Within RPBE, L21 Pd2HfAl is found to have a longitudinal sound speed of 4.08 km/s, a S-wave velocity VS of 1.35 km/s and a TD of 178 K. Experiment gives it a Debye temperature of 182 K (polycrystal, calorimetric, T³ term of the low-temperature heat capacity).
Within revPBE, rhombohedral LuFe2O4 [R-3m] is found to have a longitudinal sound speed of 5.68 km/s, a S-wave velocity VS of 2.85 km/s and a TD of 408 K.
Ir was studied in revPBE, where its longitudinal sound speed equals 5.35 km/s, its S-wave velocity VS equals 3.14 km/s and its TD equals 423 K. Experiment gives it a longitudinal speed of sound of 5.32 km/s (polycrystal), a transverse speed of sound of 3.145 km/s (298 K, quasi-isotropic) and a Debye temperature of 420 K (low-temperature value).
Within RPBE, Ti2CS [P63/mmc] is found to have a longitudinal sound speed of 8.61 km/s, a S-wave velocity VS of 5.27 km/s and a TD of 740 K. In the lab, it shows a longitudinal speed of sound of 8.2 km/s (hexagonal 211 MAX phase, ceramic, 300 K, ultrasonic echo-pulse), a transverse speed of sound of 5200 m/s (polycrystal) and a Debye temperature of 765 K (hexagonal 211 MAX phase, ceramic, calorimetric, specific heat).